crystal & space group & method & remark & result & measured \\
\hline
Na1 P2 S6 Yb1 & P-1 & r²SCANh & - & lattice constant a 6.913 Å; lattice constant b 7.082 Å; lattice constant c 9.155 Å; cell angle α 86.96 degrees; cell angle β 88.13 degrees; cell angle γ 88.12 degrees & - \\
Nb & Im-3m & AM05 & - & lattice constant a 3.269 Å & a = 3.301 Å (cubic) \\
Rb2CuCl4 & Cmce & PBE0 & - & lattice constant a 15.616 Å; lattice constant b 7.314 Å; lattice constant c 7.314 Å & a = 15.534, b = 7.197, c = 7.187 Å (diffraction, on the paper's own axes) \\
Ni2 Sn1 Ti1 & Fm-3m & optB88-vdW & - & lattice constant a 6.112 Å & a = 6.09 Å \\
Ba1 Ga4 Se7 & Pc & vdW-DF2 & - & lattice constant a 7.973 Å; lattice constant b 6.829 Å; lattice constant c 15.367 Å; cell angle β 121.07 degrees & a = 7.625, b = 6.511, c = 14.702 Å (X-ray diffraction, on the paper's own axes) \\
Sc5Si3 & P63/mcm & DFT-PBEsol & - & lattice constant a 7.826 Å; lattice constant c 5.751 Å & a = 7.861, c = 5.812 Å (cell quoted from ICSD entry 23932) \\
Cu1 In3 K2 Se6 & C2/c & hybrid DFT (HSE06) & - & lattice constant a 11.583 Å; lattice constant b 11.609 Å; lattice constant c 21.607 Å; cell angle β 97.75 degrees & - \\
As1 Br1 Hg3 S4 & P6_3mc & B3LYP & it relaxed far from the starting structure & lattice constant a 7.640 Å; lattice constant c 11.071 Å & a = 7.437, c = 9.347 Å (single crystal, 293 K, single-crystal X-ray diffraction) \\
BIBO (BiB3O6) & - & LAK & - & lattice constant a 7.113 Å; lattice constant b 5.095 Å; lattice constant c 6.583 Å; cell angle β 105.66 degrees & a = 7.116, b = 4.993, c = 6.508 Å (monoclinic, crystal structure from earlier work, on the paper's own axes) \\
Ba2 Cu1 O6 Te1 & C2/m & rVV10 & - & lattice constant a 10.501 Å; lattice constant b 5.767 Å; lattice constant c 10.278 Å; cell angle β 106.85 degrees & - \\
Pb1 Te3 Tl4 & I4/mcm & B3LYP & - & lattice constant a 9.200 Å; lattice constant c 13.969 Å & a = 8.841 Å (tetragonal) \\
cubic spinel CdCr2O4 & - & DFT-PBEsol & - & lattice constant a 8.554 Å & a = 8.584 Å (spinel) \\